Simulation summary

Compound & Symmetry & Case & Theory & Remark & Result & experimental value \\
\hline
Sr3Na3P2Sb & P-62m & - & GW (G₀W₀@HSE06) & - & calculated smallest direct gap 1.952 eV & - \\
PtRh2V & Ama2 & - & r2SCAN+D3(BJ)-ATM+SOC & - & volume 13.7 Å³/atom & - \\
CsLaTe2 & R3m & +1.2% uniaxial strain along [11-20] & TASK & - & calculated smallest direct gap 3.405 eV & - \\
Nb2TiBaO8 & P-3m1 & -1.5% uniaxial strain parallel to [11-20] & DFT-PBEsol & - & volume 16.6 Å³/atom & - \\
Ti2Ru3Sn & P-3m1 & - & HISS+SOC & - & calculated band gap 1.50 eV & - \\
Pt & P63/mmc & - & DFT (LDA) & - & volume 14.8 Å³/atom & Pt (Fm-3m): volume = 15.08 Å³/atom (diffraction) \\
AlW2C2 & Immm & - & DFT-HSE06 & - & lowest optical phonon at the zone centre (negative if imaginary) 129.8 cm⁻¹ & - \\
LiLuPtSn & F-43m & - & DFT-r2SCAN & - & hole mass (harmonic mean over directions) 0.221 m_e & - \\
Ti2CuAl3 & R-3m & +2.25% biaxial strain in the (11-20) plane & DFT-r2SCAN & - & calculated band gap 0.00 eV & - \\
As3AlN3Sb & Cm & - & DFT-PBEsol & - & lowest optical phonon at the zone centre (negative if imaginary) -186.0 cm⁻¹ & - \\
L11 NiCu & - & - & TM & - & calculated band gap 0.00 eV & - \\
Cd3ZnO4 & Pmmm & - & MACE-MPA-0 (machine-learned potential) & without LO-TO splitting & top optical phonon 445 cm-1 & - \\
Ca2SeTe & R-3m & - & HSE06+BSE & - & binding energy of the lowest direct exciton 0.290 eV; refractive index at 589 nm with excitons 2.724 & - \\
AuPd2Zr & I4/mmm & 5 GPa & r2SCAN+SOC & - & volume 16.2 Å³/atom & - \\
Ti3Pt3Sn2Si & P3m1 & - & DFT-r2SCAN & without LO-TO splitting & top optical phonon 321 cm-1 & - \\
CsCl-type GaCo & - & [001], [110] shear strain component = +2.25% & DFT-HSE06 & - & density of states within about 0.2 eV of the Fermi level 0.277 states/eV per atom; mean Fermi velocity 4.134 10⁵ m/s; energy relative to the unstrained cell 2.023 meV/atom; shear stress 2.637 GPa & - \\
Al5C3N & P63mc & - & AM05 & - & calculated smallest direct gap 1.452 eV & - \\
W4Ta & R-3m & ε_biax = +2% in the (11-20) plane & DFT-r2SCAN & - & strain normal to the (11-20) plane -1.781 % & - \\
CuNiSr2 & R3m & - & rSCAN & - & calculated band gap 0.00 eV & - \\
Sr2PtZnN & P4/mmm & - & MACE-MPA-0 (machine-learned potential) & - & volume 23.2 Å³/atom & - \\
Fr6H2BrCl3 & Cm & ε_biax = +3% in the (100) plane & DFT-r2SCAN & without LO-TO splitting & top optical phonon 517 cm-1 & - \\
BaPtSn3 & I4mm & - & optPBE-vdW & - & energy of formation -0.69 eV/atom & - \\
Zn4HgS3Te2 & Imm2 & - & DFT-HSE06 & - & density 5.522 g/cm³; mean distance to the nearest neighbour 2.460 Å; lattice constant a 4.092 Å; lattice constant b 4.123 Å; lattice constant c 29.00 Å; mean distance from the Hg site to its 4 nearest neighbours 2.675 Å & - \\
ReMoS3Se & P3m1 & - & rVV10 & - & bulk modulus 52 GPa & - \\